First-principles data

triclinic Sn7Nb12O44 (No. 2); G₀W₀@r2SCAN; calculated band gap by G0W0 4.49 eV
tetragonal KLiO (No. 129); G₀W₀@r2SCAN; calculated band gap by G0W0 6.10 eV
ZnGaOF3 (Pmn21); G₀W₀@r2SCAN; calculated band gap by G0W0 5.83 eV
trigonal InSiS3 (No. 162); G₀W₀@r2SCAN; calculated band gap by G0W0 2.30 eV
orthorhombic CaSi2O5 (No. 62); G₀W₀@r2SCAN; calculated band gap by G0W0 7.96 eV
rhombohedral Cd3S2Cl2 (No. 166); G₀W₀@r2SCAN; calculated band gap by G0W0 2.67 eV
monoclinic NaPtAsS2 (No. 4), against: InP; G₀W₀@r2SCAN; calculated band gap by G0W0 2.66 eV
orthorhombic Cd5(SH)S4Cl (No. 31); G₀W₀@r2SCAN; calculated band gap by G0W0 2.80 eV
monoclinic In2(O2)F4 (No. 12); G₀W₀@r2SCAN; calculated band gap by G0W0 4.85 eV
orthorhombic Rb2CaSnO4 (No. 58); G₀W₀@r2SCAN; calculated band gap by G0W0 4.69 eV
PbGaF7 (P21/c); G₀W₀@r2SCAN; calculated band gap by G0W0 4.80 eV
trigonal Sc4In2O9 (No. 165); G₀W₀@r2SCAN; calculated band gap by G0W0 5.84 eV
Cs3AsSe3 (P213); G₀W₀@r2SCAN; calculated band gap by G0W0 3.84 eV
rhombohedral YAl(BO3)2 (No. 148); G₀W₀@r2SCAN; calculated band gap by G0W0 8.81 eV
Pb3ZrTi2O12 (P2/c); G₀W₀@r2SCAN; calculated band gap by G0W0 1.81 eV
monoclinic RbLi2Bi2SbTe3Se3 (No. 12); G₀W₀@r2SCAN; calculated band gap by G0W0 1.66 eV
monoclinic CsNbSBr4 (No. 5); G₀W₀@r2SCAN; calculated band gap by G0W0 3.37 eV
TiSnMoO7 (P21/c); G₀W₀@r2SCAN; calculated band gap by G0W0 3.17 eV
tetragonal BiMgTaO6 (No. 102); G₀W₀@r2SCAN; calculated band gap by G0W0 2.94 eV
cubic perovskite CsMgCl3; G₀W₀@r2SCAN; calculated band gap by G0W0 7.55 eV; vs observed: CsMgCl3 (P63/mmc): band gap 8.5 eV
orthorhombic GaOF (No. 59); G₀W₀@r2SCAN; calculated band gap by G0W0 5.80 eV
hexagonal RbLuO2 (No. 194); G₀W₀@r2SCAN; calculated band gap by G0W0 5.99 eV
hexagonal Rb2Si4O9 (No. 176); G₀W₀@r2SCAN; calculated band gap by G0W0 8.35 eV
cubic Cs6SiTeF8 (No. 225); G₀W₀@r2SCAN; calculated band gap by G0W0 4.89 eV
high-temperature BaSiO3; G₀W₀@r2SCAN; calculated band gap by G0W0 7.60 eV
rhombohedral Y3ScO6 (No. 146); G₀W₀@r2SCAN; calculated band gap by G0W0 6.82 eV
CsLiO (P21/c); G₀W₀@r2SCAN; calculated band gap by G0W0 4.54 eV
orthorhombic ScAl3O6 (No. 33); G₀W₀@r2SCAN; calculated band gap by G0W0 8.47 eV
orthorhombic Li6Ba8Mg2NF23 (No. 44); G₀W₀@r2SCAN; calculated band gap by G0W0 4.75 eV
orthorhombic Cs2NaAlAs2 (No. 72); G₀W₀@r2SCAN; calculated band gap by G0W0 2.55 eV
trigonal Sr2SF2 (No. 164); G₀W₀@r2SCAN; calculated band gap by G0W0 5.72 eV
orthorhombic CdBe2Se3 (No. 43); G₀W₀@r2SCAN; calculated band gap by G0W0 3.85 eV